monoclinic CrScNa2Se4 (P2/m) (spins parallel) was studied in AM05, where its volume per atom equals 21.8 Å³ per atom.

rhombohedral Ir3Pt5Co2Si5 (R3m) was studied in r²SCAN, where its ρ_calc equals 13.01 g/cm3, its mean nearest-neighbour distance equals 2.411 Å, its unit-cell edge length a equals 3.668 Å, its lattice parameter c equals 59.48 Å and its average nearest-neighbor distance at the 8-coordinate Ir site equals 2.627 Å.

ZnHgSe2 (P21/m) was studied in rev-vdW-DF2, where its formation energy per atom equals -0.32 eV atom⁻¹.

hexagonal ReUB3 (P6_3/mmc) (+0.8% uniaxial strain along [11-20]) was studied in GGA-PBEsol (remark: without LO-TO splitting), where its highest optical phonon frequency at Γ equals 957 cm-1.

Within GGA-PBEsol, ScMnRh2 (P4/mmm) is found to have a bulk modulus of 174 GPa.

Within HSE, trigonal Al5GaAs4Sb2 (P3m1) (+3.6% shear strain between [0001] and [1-100]) is found to have a mean nearest-neighbour distance of 2.501 Å, a d_min(Sb–first shell) of 2.581 Å and a d_max from Sb to its first coordination shell of 2.666 Å.

C10H12As2O8S2 (P-1) was studied in SevenNet-0+D3(BJ) (machine-learned potential), where its formation energy per atom equals -0.46 eV atom⁻¹.

Within optPBE-vdW, cubic ZnFe3 (Fm-3m) is found to have a magnetization M of 1.75 μB per atom.

Within GGA-PBEsol, CaScAl6 (P4/mmm) (+3% biaxial strain in the (001) plane) is found to have an electronic density of states near the Fermi level (within about 0.2 eV) of 0.368 states/eV per atom, an E(ε) − E(0) of 16.51 meV per atom and a mean in-plane normal stress in the tension-positive convention of 4.576 GPa.

cubic gallium selenide (GaSe) (Fm-3m) was studied in GGA-PBEsol, where its volume per atom equals 20.0 Å³ per atom. Experimentally, GaSe (P63/mmc) has a volume of 24.24 Å³/atom (diffraction).

Within PET-OMAD-S (machine-learned potential), hexagonal MoCdN2 (P6_3mc) is found to have an elastic modulus C44 of 58.00 GPa, a Poisson's ratio (Voigt–Reuss–Hill average) of 0.299, a longitudinal wave velocity of the polycrystalline aggregate of 6.347 km/s, a shear sound speed (polycrystalline) of 3.398 km/s and an elastic-constant Debye temperature T_D of 498.2 K.

tetragonal In5AuSc (P4/mmm) (-1% uniaxial strain along [001]) was studied in r²SCAN, where its electronic density of states near the Fermi level (within about 0.2 eV) equals 0.403 states/eV per atom, its E(ε) − E(0) equals 0.336 meV per atom and its uniaxial stress (+ tensile, − compressive) equals -0.642 GPa.